First-principles data

We ran PET-MAD-S 1.6 (machine-learned potential) on AgAu2Pd5 (Cmmm) and found that its mean atomic volume is 15.9 Å3/atom.
We ran rev-vdW-DF2 on Se8Sn2TaV (P2/m) and found that its mean atomic volume is 23.9 Å3/atom.
When Ba3AsPO2Se6 (P3m1) is calculated with r²SCAN, the mean atomic volume is 28.7 Å3/atom.
We ran PET-OMat-S (machine-learned potential) on Li2Cu2In8AsP3S8 (Pm) and found that its mean atomic volume is 24.0 Å3/atom.
When Ag12Au2In5 (C2/m) is calculated with GGA-PBEsol, the mean atomic volume is 18.5 Å3/atom.
When InPt3 (I4/mmm) is calculated with DFT-LDA, the mean atomic volume is 15.8 Å3/atom. Measurements on InPt3 (Pm-3m) find a volume of 15.86 Å³/atom (diffraction).
When In2NSc6 (Fm-3m) is calculated with GGA-PBEsol, the mean atomic volume is 19.6 Å3/atom.
When Au4Cu2Zn3 (C2/m) is calculated with PET-MAD-S 1.6 (machine-learned potential), the mean atomic volume is 15.1 Å3/atom.
We ran optPBE-vdW on NaCl-type neptunium arsenide and found that its mean atomic volume is 25.2 Å3/atom. In experiments on it, the volume is 24.67 Å³/atom (diffraction).
When La2MgO6Rh (P21/c) is calculated with GGA-PBEsol, the mean atomic volume is 12.1 Å3/atom. Measurements on it find a volume of 12.37 Å³/atom (diffraction).
We ran r²SCAN on AlBa4Ca8Pb3 (Cm) and found that its mean atomic volume is 40.4 Å3/atom.
When MnP-type NiSi (Pnma) is calculated with r²SCAN, the mean atomic volume is 11.9 Å3/atom. As measured, it has a volume of 12.09 Å³/atom (diffraction).